Computed values

* Cr2Ga2SeS5 (Cm), spins ferromagnetic: r2SCAN+rVV10 magnetic moment per atom 0.6 μB/atom
* Ru-Ag-Co compound Ru2Ag2Co (R3m), spins up-up-down: BEEF-vdW magnetic moment per atom 0.1 μB/atom
* URuAl5 (P4/mmm): GAM (remark: not the ground state) magnetic moment per atom 0.4 μB/atom
* Ti-W-Mn compound Ti2WMn3 (P4/mmm): vdW-DF-cx magnetic moment per atom 0.1 μB/atom
* cobalt zirconium nitride (CoZr4N5) (I4/m), spins alternating (110) planes: HISS magnetic moment per atom 0.0 μB/atom
* LuVAsO (Pmma): r2SCAN+D3(BJ) magnetic moment per atom 0.0 μB/atom
* Tl2RhF6 (Fm-3m), -1% uniaxial strain along [110]: HSE06 hybrid DFT magnetic moment per atom 0.1 μB/atom
* Heusler HfCo2Sn: GGA-PBEsol magnetic moment per atom 0.5 μB/atom [observed: net moment = 0.502 μB/atom (or 2.15 when corrected for impurity phases, extrapolated to 0 K, by SQUID magnetometry, on an arc-melted, annealed sample)]
* titanium chromium carbide (Ti3Cr3C4) (P3m1): r2SCAN meta-GGA magnetic moment per atom 0.6 μB/atom
* MnGe4S5 (I4), spins ferromagnetic: SCAN+rVV10 magnetic moment per atom 0.5 μB/atom
* Fe-Ir-Pt-Ni compound Fe3Ir2Pt4Ni3 (P2/m), on the lattice of Fe3Co2Pt4Ni3: r2SCAN meta-GGA magnetic moment per atom 1.3 μB/atom
* YMnC2 (Cmcm), spins parallel: HSEsol magnetic moment per atom 0.5 μB/atom
* V-Nb-Fe compound VNbFe4 (F-43m), on the lattice of VReFe4: GGA-PBEsol (remark: doubtful) magnetic moment per atom 0.3 μB/atom
* CsK2MnO4 (I-42m): WC magnetic moment per atom 0.2 μB/atom
* V-Au compound V5Au7 (C2/m): DFT-LDA magnetic moment per atom 0.2 μB/atom
* Mg-Sc-Mn compound Mg2Sc2Mn (I4/mmm): GGA-PBEsol magnetic moment per atom 0.2 μB/atom
* neodymium copper oxide (NdCuO3) (Pm-3m): GGA-PBEsol magnetic moment per atom 0.6 μB/atom
* V2OH2F2 (C2/c), +3.6% shear strain between [010] and [001]: r2SCAN0 magnetic moment per atom 0.6 μB/atom
* Pt5Co2Sn (I4/mmm), on the lattice of Ni5Co2Sn: DFT-LDA magnetic moment per atom 0.4 μB/atom
* Ta-Ru-Co-Ga compound TaRuCoGa (F-43m), -1% biaxial strain in the (111) plane: HISS magnetic moment per atom 0.2 μB/atom
* Mn-Pd-Ga compound Mn2Pd8Ga (C2/m): BEEF-vdW (remark: not the ground state) magnetic moment per atom 0.8 μB/atom
* iron iridium gallium silicide (Fe4Ir2GaSi) (P-4m2): HSEsol magnetic moment per atom 1.6 μB/atom
* BaCo2Ge (P63/mmc), at 1.5 GPa: HSE06 hybrid DFT (remark: doubtful) magnetic moment per atom 0.9 μB/atom
* cesium manganese vanadium chloride (CsMnVCl6) (P312): r2SCAN meta-GGA magnetic moment per atom 0.8 μB/atom
* Co-Pd-Ni compound Co6PdNi5 (Immm): GGA-PBEsol magnetic moment per atom 1.2 μB/atom
* NiRe2O8 (P-3), spins parallel: DFT-LDA magnetic moment per atom 0.2 μB/atom
* Pt-Cu-Co compound PtCu5Co4 (P3m1): GAM magnetic moment per atom 0.7 μB/atom
* gadolinium bismuth oxide (Gd2BiO2) (I4/mmm), +2% biaxial strain in the (001) plane, other dimensions held: HSE12s magnetic moment per atom 2.8 μB/atom
* cesium lithium vanadium iodide (Cs2LiVI6) (P-3m1), +1% uniaxial strain along [0001]: r2SCAN meta-GGA magnetic moment per atom 0.2 μB/atom
* barium neptunium oxide (BaNpO3) (Pm-3m): HISS magnetic moment per atom 0.6 μB/atom
* Mn-Ir-Pd compound MnIr3Pd (Imm2): r2SCAN-L (remark: not the ground state) magnetic moment per atom 0.5 μB/atom
* calcium chromium nickel oxide (Ca5CrNi2O8) (P4/mmm): r2SCAN meta-GGA magnetic moment per atom 0.4 μB/atom